Simulation summary

Compound & Space group & System & Method & Remark & Result & experiment \\
\hline
gadolinium iron borate & R32, rhombohedral & - & r2SCAN+D3 & - & C$_{33}$ 214 GPa; C$_{44}$ 48.6 GPa; C$_{66}$ 71.3 GPa & - \\
rock-salt barium oxide & - & on the r2SCAN structure & AFQMC & in a supercell of 8 atoms, carried to the infinite crystal by the RPA & average volume per atom 21.2 Å3/atom & - \\
spinel sodium tungstate & - & - & HSE & - & average volume per atom 13.7 Å3/atom & volume = 13.59 Å³/atom (298 K, diffraction) \\
double perovskite barium magnesium tungstate & - & - & PBE0 & - & average volume per atom 13.3 Å3/atom & volume = 13.32 Å³/atom (diffraction) \\
rock-salt calcium oxide & - & on the r2SCAN+rVV10 structure & r²SCAN & of the electrons alone, at long wavelengths & optical refractive index 1.88; birefringence δ 0.000 & refractive index = 1.84 (lime, average index) \\
α-scandium & - & - & rev-vdW-DF2 & - & C$_{33}$ 105 GPa; C$_{44}$ 31.5 GPa; C$_{66}$ 33.1 GPa & C33 = 107 GPa (hcp, 300 K), C44 = 27.7 GPa (α, hcp, 300 K), C66 = 29.8 GPa (hcp, 300 K) \\
CdI2-type germanium diiodide & - & - & revPBE+D3 & - & calculated VBM–CBM gap 1.93 eV & band gap = 2.59 eV (optical measurement) \\
rock-salt hafnium nitride & Fm$\bar{3}$m, cubic & - & SCAN & - & a-axis lattice constant 4.507 Å & a = 4.52 Å (experimental value quoted from Structure Reports) \\
Zn$_{2}$Ca & Imma, orthorhombic & - & AM05 & - & C$_{33}$ 72.9 GPa; C$_{44}$ 23.8 GPa; C$_{66}$ 17.6 GPa & - \\
LaNi12B6 & Cmc21 & - & HSE06+D3 & - & average volume per atom 9.7 Å3/atom & volume = 10.37 Å³/atom (diffraction) \\
EuPO4 & P21/c & - & GGA-PBEsol & - & formation energy per atom -2.81 eV atom⁻¹ & formation enthalpy = -1870 kJ/mol (powder, 298 K, oxide melt solution calorimetry) \\
ferric selenite & P6$_{3}$/m, hexagonal & - & HSE06+D3 & D3 may have made this false & spin magnetic moment of Fe 3.98 μB & - \\
cerium nitride & Fm$\bar{3}$m, cubic & - & r²SCAN & - & net magnetic moment μ 0.34 μ_B/atom & - \\
LaNi & Cmcm & - & HSE06+D3 & - & a-axis lattice constant 3.730 Å; b 10.320 Å; length of lattice vector c 4.385 Å & a = 3.907, b = 10.81, c = 4.396 Å (on the paper's own axes) \\
HoN & Fm-3m & on the r2SCAN structure & PBE0 & 4f levels left out & calculated minimum direct band gap 2.00 eV & HoN (Fm-3m): smallest direct gap = 1.48 eV (film, optical spectroscopy) \\
W5Si3-type Cr$_{5}$Si$_{3}$ & - & - & r²SCAN & - & average volume per atom 12.2 Å3/atom & volume = 12.18 Å³/atom (diffraction) \\